First-principles data

Formula; Symmetry; experiment; Method; Remark; Result
MgZnSe2; P6_3mc, no. 186; -; MACE-MPA-0 (machine-learned potential); -; "G_VRH 20.47 GPa; Young's modulus (Voigt–Reuss–Hill average) 54.09 GPa; C11 80.73 GPa; C12 40.06 GPa; C13 30.94 GPa; C33 88.12 GPa"
CsLiBrCl; P4/nmm, no. 129; -; DFT-PBE; -; "G_VRH 6.24 GPa; Young's modulus (Voigt–Reuss–Hill average) 16.53 GPa; C11 23.05 GPa; C12 19.99 GPa; C13 6.01 GPa; C33 31.28 GPa"
Sb2SeTe2; P2_1/m, no. 11; -; PET-MAD-S 1.6 (machine-learned potential); -; "G_VRH 13.14 GPa; Young's modulus (Voigt–Reuss–Hill average) 32.09 GPa; ν_VRH 0.221; longitudinal sound speed in the polycrystalline material 2.492 km s⁻¹; v_t (polycrystal) 1.492 km s⁻¹; Debye temperature from elastic constants 154.0 K"
FeCoPd2; Pmmm, no. 47; -; EAM (force field); -; "G_VRH 59.03 GPa; Young's modulus (Voigt–Reuss–Hill average) 160.1 GPa; ν_VRH 0.356; longitudinal sound speed in the polycrystalline material 5.076 km s⁻¹; v_t (polycrystal) 2.398 km s⁻¹; Debye temperature from elastic constants 339.5 K"
In2AlGaSb4; I-4, no. 82; -; PBE+D3(BJ); -; "G_VRH 25.30 GPa; Young's modulus (Voigt–Reuss–Hill average) 64.37 GPa; largest normal-mode wavenumber at the simulation cell's Brillouin-zone center 313.2 cm⁻¹; enthalpy of mixing ΔH_mix from the I-42d end members InGaSb2 and InAlSb2 1.048 meV per atom; ν_VRH 0.272; theoretical Vickers hardness (H_v, empirical model) 3.821 GPa"
SrAgNiAs2; I-4m2, no. 119; -; PET-OMat-S (machine-learned potential); -; "G_VRH 23.85 GPa; Young's modulus (Voigt–Reuss–Hill average) 64.19 GPa; C11 108.5 GPa; C12 44.89 GPa; C13 54.18 GPa; C33 99.33 GPa"
PbSnSSe; R3m; -; DFT-PBEsol; -; "G_VRH 32.37 GPa; Young's modulus (Voigt–Reuss–Hill average) 81.77 GPa; C11 98.40 GPa; C12 29.21 GPa; C13 44.87 GPa; C33 82.86 GPa"
Pb4Sn4S4Te3Se; R3m, no. 160; -; PET-OMat-S (machine-learned potential); -; "G_VRH 17.47 GPa; Young's modulus (Voigt–Reuss–Hill average) 44.68 GPa; C11 60.87 GPa; C12 21.48 GPa; C13 25.47 GPa; C33 40.66 GPa"
Hf3Ta5C5; Cm, no. 8; -; MACE-MPA-0 (machine-learned potential); -; "G_VRH 99.39 GPa; Young's modulus (Voigt–Reuss–Hill average) 260.0 GPa; largest normal-mode wavenumber at the simulation cell's Brillouin-zone center 633.7 cm⁻¹; enthalpy of mixing ΔH_mix from the R-3m end members Hf8C5 and Ta8C5 -10.47 meV per atom"
Cu3Al4; C2/m, no. 12; -; EAM (force field); doubtful: it relaxed to a cell whose proportions differ from the given one's by over 8%; "G_VRH 63.90 GPa; Young's modulus (Voigt–Reuss–Hill average) 168.9 GPa"
L12 CuPt3; -; -; MACE-MPA-0 (machine-learned potential); -; "G_VRH 75.41 GPa; Young's modulus (Voigt–Reuss–Hill average) 202.9 GPa; ΔE_mix vs. Fm-3m Cu and Fm-3m Pt -103.6 meV per atom; ν_VRH 0.346; longitudinal sound speed in the polycrystalline material 4.176 km s⁻¹; v_t (polycrystal) 2.029 km s⁻¹"
Mg2Zn3O5; R3m, no. 160; -; DFT-PBE; -; "G_VRH 43.30 GPa; Young's modulus (Voigt–Reuss–Hill average) 116.2 GPa; C11 201.1 GPa; C12 92.79 GPa"
B1 sodium chloride; -; shear modulus = 15 GPa (halite), Young's modulus = 40.1 GPa, C11 = 49.4 GPa (single crystal, 298 K, adiabatic), C12 = 12.7 GPa (single crystal, 298 K, adiabatic), C44 = 13 GPa (rock-salt, 298 K), Poisson's ratio = 0.26 (single crystal, 300 K, isotropic average of handbook single-crystal elastic constants); MACE-MPA-0 (machine-learned potential); -; "G_VRH 13.94 GPa; Young's modulus (Voigt–Reuss–Hill average) 34.17 GPa; C11 42.82 GPa; C12 9.70 GPa; C44 12.42 GPa; ν_VRH 0.226"
Ga3Al3As5N; P31m, no. 157; -; PET-OMAD-S (machine-learned potential); -; "G_VRH 41.68 GPa; Young's modulus (Voigt–Reuss–Hill average) 106.1 GPa; largest normal-mode wavenumber at the simulation cell's Brillouin-zone center 571.5 cm⁻¹; enthalpy of mixing ΔH_mix from the P3m1 end members GaAlN2 and GaAlAs2 47.11 meV per atom; ν_VRH 0.273; longitudinal sound speed in the polycrystalline material 5.346 km s⁻¹"
ScGaAl2O6; R3, no. 146; -; SevenNet-l3i5 (machine-learned potential); -; "G_VRH 95.11 GPa; Young's modulus (Voigt–Reuss–Hill average) 246.2 GPa; C11 359.9 GPa; C12 157.5 GPa; C13 111.2 GPa; C33 324.0 GPa"
galena (lead sulfide); -; shear modulus = 33 GPa (cubic, polycrystal, 293 K), Young's modulus = 84 GPa (cubic, polycrystal, 293 K), C11 = 127 GPa (rock salt, 300 K), C12 = 29.8 GPa (cubic), C44 = 23 GPa (300 K), Poisson's ratio = 0.27 (polycrystal, PECS sintered); rVV10+SOC; doubtful; "G_VRH 28.82 GPa; Young's modulus (Voigt–Reuss–Hill average) 73.47 GPa; C11 126.6 GPa; C12 18.29 GPa; C44 18.36 GPa; ν_VRH 0.275"
chalcopyrite copper indium telluride; -; Young's modulus = 64 GPa (chalcopyrite, ultrasound); PBE+D3(BJ); doubtful; "G_VRH 19.02 GPa; Young's modulus (Voigt–Reuss–Hill average) 50.64 GPa; C11 65.81 GPa; C12 42.84 GPa; C13 42.06 GPa; C33 64.89 GPa"
Bi4S5Te; C2/m, no. 12; -; PET-OMat-S+D3(BJ) (machine-learned potential); -; "G_VRH 18.83 GPa; Young's modulus (Voigt–Reuss–Hill average) 47.91 GPa; largest normal-mode wavenumber at the simulation cell's Brillouin-zone center 255.9 cm⁻¹"
Pb4Te3S; Pm-3m; -; rev-vdW-DF2; -; "G_VRH 24.95 GPa; Young's modulus (Voigt–Reuss–Hill average) 62.46 GPa; ν_VRH 0.252; longitudinal sound speed in the polycrystalline material 3.154 km s⁻¹; v_t (polycrystal) 1.816 km s⁻¹; Debye temperature from elastic constants 185.1 K"
ScIn3N4; Pm-3m, no. 221; -; PET-OMAD-S (machine-learned potential); -; "G_VRH 107.9 GPa; Young's modulus (Voigt–Reuss–Hill average) 270.5 GPa; enthalpy of mixing ΔH_mix from the Fm-3m end members InN and ScN 56.27 meV per atom; ν_VRH 0.254; longitudinal sound speed in the polycrystalline material 6.586 km s⁻¹; v_t (polycrystal) 3.784 km s⁻¹"
Cd2SiGeAs4; I-4, no. 82; -; DFT (LDA); -; "G_VRH 33.30 GPa; Young's modulus (Voigt–Reuss–Hill average) 85.85 GPa; largest normal-mode wavenumber at the simulation cell's Brillouin-zone center 377.3 cm⁻¹; enthalpy of mixing ΔH_mix from the I-42d end members CdSiAs2 and CdGeAs2 -0.012 meV per atom; ν_VRH 0.289; longitudinal sound speed in the polycrystalline material 4.533 km s⁻¹"
Hf2Nb4B3C2; C2, no. 5; -; PET-OMat-S (machine-learned potential); -; "G_VRH 139.1 GPa; Young's modulus (Voigt–Reuss–Hill average) 338.1 GPa; largest normal-mode wavenumber at the simulation cell's Brillouin-zone center 679.0 cm⁻¹; enthalpy of mixing ΔH_mix from the C2 end members Hf2Nb4C5 and Hf2Nb4B5 -17.82 meV per atom"
In3GaAl2As2Sb4; C2; -; MACE-MPA-0 (machine-learned potential); -; "G_VRH 15.76 GPa; Young's modulus (Voigt–Reuss–Hill average) 42.80 GPa; largest normal-mode wavenumber at the simulation cell's Brillouin-zone center 232.4 cm⁻¹; ν_VRH 0.358; longitudinal sound speed in the polycrystalline material 3.379 km s⁻¹; v_t (polycrystal) 1.590 km s⁻¹"
Li2CdSiO4; Pmn2_1, no. 31; -; MACE-MPA-0 (machine-learned potential); -; "G_VRH 40.03 GPa; Young's modulus (Voigt–Reuss–Hill average) 102.8 GPa; largest normal-mode wavenumber at the simulation cell's Brillouin-zone center 860.9 cm⁻¹"
Co3AlFe2; P-3m1, no. 164; -; EAM (force field); -; "G_VRH 65.83 GPa; Young's modulus (Voigt–Reuss–Hill average) 174.1 GPa; largest normal-mode wavenumber at the simulation cell's Brillouin-zone center 362.2 cm⁻¹; enthalpy of mixing ΔH_mix from the Pm-3m end members CoFe and CoAl -81.75 meV per atom"
L10 PdAu; -; -; EAM (force field); -; "G_VRH 37.72 GPa; Young's modulus (Voigt–Reuss–Hill average) 105.7 GPa; ΔE_mix vs. Fm-3m Pd and Fm-3m Au -38.91 meV per atom; ν_VRH 0.401; longitudinal sound speed in the polycrystalline material 3.782 km s⁻¹; v_t (polycrystal) 1.540 km s⁻¹"
W2Mo3S3Se7; Cm, no. 8; -; PET-OMAD-S+D3(BJ) (machine-learned potential); -; "G_VRH 48.06 GPa; Young's modulus (Voigt–Reuss–Hill average) 118.7 GPa; ν_VRH 0.235"
TaFe3; Fm-3m, no. 225; -; PET-OMat-S (machine-learned potential); -; "G_VRH 69.67 GPa; Young's modulus (Voigt–Reuss–Hill average) 184.7 GPa; largest normal-mode wavenumber at the simulation cell's Brillouin-zone center 234.8 cm⁻¹; ΔE_mix vs. Im-3m Ta and Im-3m Fe -101.7 meV per atom; ν_VRH 0.326; longitudinal sound speed in the polycrystalline material 4.904 km s⁻¹"
Mo3Ni2; C2/m; -; PET-OMat-S (machine-learned potential); -; "G_VRH 88.42 GPa; Young's modulus (Voigt–Reuss–Hill average) 235.2 GPa; largest normal-mode wavenumber at the simulation cell's Brillouin-zone center 261.8 cm⁻¹; ν_VRH 0.330; longitudinal sound speed in the polycrystalline material 5.960 km s⁻¹; v_t (polycrystal) 3.002 km s⁻¹"
Si3Ge5; P-43m; -; PET-OMat-S (machine-learned potential); -; "G_VRH 50.65 GPa; Young's modulus (Voigt–Reuss–Hill average) 122.0 GPa; C11 118.5 GPa; C12 43.85 GPa; C44 62.14 GPa; ν_VRH 0.204"
CaMg2AsN; C2/m, no. 12; -; PET-MAD-S 1.6 (machine-learned potential); -; "G_VRH 41.72 GPa; Young's modulus (Voigt–Reuss–Hill average) 99.33 GPa; largest normal-mode wavenumber at the simulation cell's Brillouin-zone center 570.1 cm⁻¹; ν_VRH 0.190; longitudinal sound speed in the polycrystalline material 6.282 km s⁻¹; v_t (polycrystal) 3.885 km s⁻¹"
Ir2PdNiGe4; Pm, no. 6; -; MACE-MPA-0 (machine-learned potential); -; "G_VRH 56.46 GPa; Young's modulus (Voigt–Reuss–Hill average) 150.2 GPa; largest normal-mode wavenumber at the simulation cell's Brillouin-zone center 243.7 cm⁻¹; ν_VRH 0.330; longitudinal sound speed in the polycrystalline material 4.446 km s⁻¹; v_t (polycrystal) 2.240 km s⁻¹"